AsPO4 (I41/a), at 6 gigapascals; r2SCAN; V/N: 9.7 Å³ per atom; vs lab value: AsPO4 (Pnma) at ambient pressure: volume = 12.71 Å³/atom (diffraction)
In2Sr3O5Se (P4/mmm); SevenNet-0 (machine-learned potential) (remark: without LO-TO splitting); highest phonon wavenumber at q = 0 (without LO–TO splitting): 652 cm^-1
TiCu2MgTe4 (I-42m); PET-OMat-S+D3(BJ) (machine-learned potential); E_form: -0.30 eV per atom
SnHfCa3O7 (I4mm); GW (G₀W₀@r2SCAN); computed Eg: 4.92 eV
SrTlO3 (Pm-3m); SCAN; V/N: 15.0 Å³ per atom
AgCuNi12Zn2 (Cmmm), -2.25% (001) biaxial strain, out-of-plane dimension fixed; PBEsol; DOS near EF (about ±0.4 eV): 1.301 states/eV per atom; near-EF spin polarization: -39.38 %; highest spin moment of any atom: 0.445 μB; E_strain: 16.76 meV atom⁻¹; average in-plane normal stress (+ tensile, − compressive): -11.46 GPa
Ti2AlC MAX phase (P63/mmc), -1% uniaxial strain along [0001]; HSE06; DOS near EF (about ±0.2 eV): 0.240 states/eV per atom; E_strain: 1.244 meV atom⁻¹; uniaxial tensile stress (negative in compression): -2.979 GPa
Al2Cu4Ni (R-3m), +2.4% strain along [11-20], no Poisson relaxation; PBEsol; DOS near EF (about ±0.2 eV): 0.376 states/eV per atom; E_strain: 4.283 meV atom⁻¹; uniaxial tensile stress (negative in compression): 4.700 GPa
Cd2MgTe3 (Cm), Cm-type ordering; PET-OMat-S (machine-learned potential); relative energy vs. Cc ordering: 0.311 meV atom⁻¹
Mg4IrPtAl2 (P-6m2); PBEsol; E_form: -0.59 eV per atom
Ga2AlNP2 (P3m1); SevenNet-0 (machine-learned potential); G_Hill: 29.72 GPa; E_VRH: 79.73 GPa; elastic tensor component C11: 122.6 GPa; elastic tensor component C12: 73.36 GPa; elastic tensor component C13: 56.10 GPa; elastic tensor component C33: 136.7 GPa
C15Bi2O15W3 (P-1), at 1 gigapascals; rVV10 (remark: doubtful: the cell isn't fully relaxed; without LO-TO splitting); highest phonon wavenumber at q = 0 (without LO–TO splitting): 2048 cm^-1
TiKRbCl6 (I-4); HLE16; computed smallest direct gap: 2.098 eV
MnLaSbO6 (P312), (0001) plane strained biaxially by -2%; PBEsol; highest spin moment of any atom: 2.676 μB; MAE (positive for easy axis): -0.004 meV atom⁻¹; magneto-crystalline anisotropy energy (MAE) per volume (positive values favour an easy axis): -0.053 MJ/m³; orbital magnetic moment μL of the most magnetic species: -0.021 μB; E_strain: 9.638 meV atom⁻¹; average in-plane normal stress (+ tensile, − compressive): -5.810 GPa
AlTi4CN2 (P-6m2); AM05; DOS near EF (about ±0.2 eV): 0.431 states/eV per atom
In3PAs2 (P-3m1); r2SCAN; V/N: 22.2 Å³ per atom
CdK2Ge (Cmcm); r2SCAN0; computed smallest direct gap: 1.478 eV
Y2Pd5PtSi (Cm); OFR2 (remark: doubtful: it includes the strain energy of another functional's geometry); E_form: -0.93 eV per atom
Li3InSc8Ni4 (I4/mmm); r2SCAN; density: 4.001 g/cm³; nearest-neighbor distance averaged over all atoms: 2.780 Å; lattice constant a: 6.338 Å; c-axis length: 15.09 Å; ⟨d⟩ from the In site to its 14 NNs: 3.271 Å
Si5Ge4Sn (Imm2), at 4 gigapascals; evGW0@r2SCAN; computed Eg: 0.52 eV
NbB3 (R-3m); PET-OMat-S (machine-learned potential) (remark: without LO-TO splitting); highest phonon wavenumber at q = 0 (without LO–TO splitting): 864 cm^-1
MoTaSi (Pnma); r2SCAN; E_form: -0.48 eV per atom
InAg6Ni3Sb (Cm), -0.5% uniaxial deformation along [010]; HSE06; DOS near EF (about ±0.4 eV): 0.312 states/eV per atom
YBa2SrTe4 (P2/m); r2SCAN; DOS near EF (about ±0.2 eV): 0.308 states/eV per atom; G_Hill: 22.78 GPa; E_VRH: 57.20 GPa; ν (Hill average): 0.255; speed of sound (longitudinal, polycrystalline): 3.622 km/s; vt (polycrystal): 2.076 km/s